Simulation summary

Calculations on a neutral N self-interstitial in AlGa3N3P in Pm, no. 6 (simulation box of 32 atoms) with r2SCAN yield a greatest distance moved by any host atom of 0.422 Å. With HSE06, we obtain for a Cd substitutional on Zn (site 1 of 2) in Zn2Rh4TiMg in P4/mmm, no. 123 (1/8 substitution) a density of states within about 0.4 eV of the Fermi energy of 0.302 states/eV per atom. With r2SCAN, we obtain for Cr2Ti in Fd-3m, no. 227 a cell length a of 6.809 Å, a mass per unit volume of 6.391 g cm⁻³, a mean NN distance of 2.546 Å and an average distance between Ti and its 16 nearest neighbours of 2.854 Å. In experiments on it, a = 6.943 Å. Calculations on a Te substitutional on S (next to 1 As and 3 Bi) in Bi3AsS6 in Cmc21, no. 36 (1/24 substitution) with MACE-MPA-0+D3(BJ) (machine-learned potential) yield a substitution energy of 0.65 eV.